At the DFT-PBEsol level, La2Ti2O7 [C2/m] shows a V/N of 16.2 Å3/atom. When La2Ti2O7 (P21) is measured, the volume is 12.65 Å³/atom (diffraction).

According to SCAN, AlRuMg [Pmmm] has an electronic DOS in a window of about ±0.2 eV centered on the Fermi energy of 0.329 states/eV per atom, a ⟨v_F⟩ of 7.406 10⁵ m/s, a spin polarisation of the electronic states near the Fermi level of 4.09 % and a largest atomic spin magnetic moment of 0.350 μ_B.

According to PET-OMat-S (machine-learned potential), PtCoBr6 [R-3] has a softest optical mode frequency at q = 0 (negative if unstable) of 48.95 cm-1.

According to DFT-PBEsol, Sn2Pb3S4Se [R3m] (+1.6% biaxial strain parallel to (0001)) has an elastic strain energy of 3.167 meV per atom and a mean biaxial stress (tension positive) of 1.215 GPa.